r2SCAN predicts that HfZrPt6 (P4/mmm, tetragonal) has a Fermi-level DOS including spin-orbit effects of 0.06 per eV per atom and a binding energy per atom relative to free atoms (SOC included) of 6.41 eV per atom. r2SCAN+U gives La3Ni2O7 (I4/mmm) a log-log slope of magnetic moment versus volume of 0.42 and a bulk modulus (K) of 173 GPa. In experiments on La3Ni2O7 (bilayer Ruddlesden-Popper (2222), Cmcm), the bulk modulus is 143.6 GPa (single crystal, high-pressure single-crystal XRD). r2SCAN gives Rb2Cu(H2P2O7)2·2H2O (P-1) an elastic stiffness C11 of 63.0 GPa, an elastic stiffness C12 of 9.2 GPa, an elastic stiffness C13 of 3.7 GPa, an elastic stiffness C22 of 46.5 GPa, an elastic stiffness C23 of 9.7 GPa and an elastic stiffness C33 of 38.7 GPa. r2SCAN gives MgZn2-type EuMg2 an average volume per atom of 29 Å3/atom. When EuMg2 (P63/mmc) is measured, the volume is 30.40 Å³/atom (diffraction). r2SCAN+U predicts that Rb5Fe3O6 (I-42d) has an effective DOS Nv (T = 300 K) of 6.1e+20 cm^-3, an E(VB) − E(VB−1) in the spin channel of the valence-band maximum of 0.00 eV and a separation of the valence-band edges of the two spin channels of 0.03 eV. r2SCAN+rVV10 predicts that AgSO3F (C2/m, monoclinic) has an EFG Vzz (Ag) of -5.54 ×10²¹ V/m², an asymmetry parameter of the electric field gradient at Ag of 0.74, an EFG Vzz (S) of 9.28 ×10²¹ V/m², an asymmetry parameter of the electric field gradient at S of 0.03, a size of the S NMR quadrupolar coupling CQ of 15.6 MHz and a position of the highest-frequency peak in the sulfur NQR spectrum of 7.79 MHz. r2SCAN gives Ba4Ti11O26 (P1, triclinic) an electron effective mass along a of 1.2 mₑ and an effective electron mass at 9° to the b* axis of 19 mₑ. r2SCAN gives EuCu6P2 (P4/mmm, tetragonal) a Bader partial charge averaged over Eu sites of 1.45 e, a Bader partial charge averaged over Cu sites of 0.06 e and a Bader partial charge averaged over P sites of -0.91 e. r2SCAN gives MnAu3Zn (P21/m) a bulk modulus B of 130 GPa. r2SCAN predicts that Cs2NaTiOF5 (I4mm) has an electron DOS mass mde of 20 mₑ, an electron effective density of states (Nc) at 300 K of 2.2e+21 cm^-3, a ΔE to next CB of 0.71 eV, a mh of 4.1 mₑ, a valence-band density-of-states effective mass of 18 mₑ and an effective DOS Nv (T = 300 K) of 2e+21 cm^-3. r2SCAN gives Sr2Ni5B4 (C2/m, monoclinic) a first-neighbor distance r(B–B) of 1.68 Å, a Ni–B nearest-neighbor distance of 2.01 Å and a Sr–B nearest-neighbor distance of 2.90 Å. r2SCAN gives Ca2AcCuS4 (Cmcm, orthorhombic) an average volume per atom of 23 Å3/atom.